Computed values

r2SCAN meta-GGA predicts that BaMgAlSn2 [I-4m2, no. 119] has a formation energy per atom of -0.45 eV/atom.
DFT (PBEsol) predicts that LaAlS2 [P2_1/m, no. 11] has a formation energy per atom of -1.53 eV/atom.
rSCAN predicts that AlAsSnSe [P3m1, no. 156] (remark: doubtful: it includes the strain energy of another functional's geometry) has a formation energy per atom of -0.44 eV/atom.
DFT-LDA predicts that BTeF [R3m, no. 160] (remark: doubtful: it includes the strain energy of another functional's geometry) has a formation energy per atom of -1.10 eV/atom.
optB86b-vdW gives TiSn3S8 [R-3m, no. 166] (remark: doubtful: it includes the strain energy of another functional's geometry) a formation energy per atom of -0.73 eV/atom.
MACE-MPA-0 (machine-learned potential) predicts that Sn3Ge8C [P3m1] has a formation energy per atom of 0.29 eV/atom.
DFT (PBEsol) predicts that Rb2LaAgI6 [P-3m1] has a formation energy per atom of -1.41 eV/atom.
Experimentally, MoCo3 (P63/mmc) has a formation enthalpy of -21.2 kJ/mol (298 K, solid-electrolyte emf data). r2SCAN meta-GGA predicts that MoCo3 [Pmmn, no. 59] (remark: doubtful) has a formation energy per atom of 0.11 eV/atom.
DFT-LDA predicts that Co4Rh [I4/m, no. 87] (remark: doubtful: it includes the strain energy of another functional's geometry) has a formation energy per atom of 0.12 eV/atom.
BLYP predicts that Nb6NiGa [Pm-3, no. 200] (remark: doubtful: it includes the strain energy of another functional's geometry) has a formation energy per atom of -0.05 eV/atom.
DFT (PBEsol) predicts that YTiCu2 [P4/mmm, no. 123] has a formation energy per atom of -0.09 eV/atom.
HSE06 hybrid DFT predicts that RhAsSe [P2_13, no. 198] has a formation energy per atom of -0.81 eV/atom.
DFT (PBEsol) predicts that Sr2MgN6C6O6 [R-3] has a formation energy per atom of -1.29 eV/atom.
HSE06 hybrid DFT gives WV3N4 [P3m1, no. 156] a formation energy per atom of -0.65 eV/atom.
DFT (PBEsol) predicts that Cs3Br2Cl [Cmcm, no. 63] has a formation energy per atom of -1.92 eV/atom.
r²SCAN+D3(BJ) gives HfZrPtSe3STe2 [Cm] a formation energy per atom of -1.01 eV/atom.
In experiments on Ni3C (hexagonal, R-3c), the formation enthalpy is 36 kJ/mol, or 0.0933 eV/atom (298 K). MACE-MPA-0 (machine-learned potential) predicts that Ni3C [R-3c] has a formation energy per atom of 0.04 eV/atom.
DFT (PBEsol) predicts that NaFe2IO6 [R3, no. 146] has a formation energy per atom of -1.09 eV/atom.
HSE06 hybrid DFT predicts that TiRhCu2 [P4/nmm] has a formation energy per atom of -0.40 eV/atom.
DFT-LDA predicts that InB4N5 [Imm2, no. 44] (remark: doubtful: it includes the strain energy of another functional's geometry) has a formation energy per atom of -0.93 eV/atom.
PET-OMat-S (machine-learned potential) gives YTiMoIr2 [I-4m2, no. 119] a formation energy per atom of -0.59 eV/atom.
r2SCAN meta-GGA predicts that Si4GeSn3 [Amm2, no. 38] has a formation energy per atom of 0.15 eV/atom.
TM predicts that Tl3VSe4 [I-43m, no. 217] has a formation energy per atom of -0.52 eV/atom.
BEEF-vdW gives PbSn2Se2Te [P3m1, no. 156] a formation energy per atom of -0.44 eV/atom.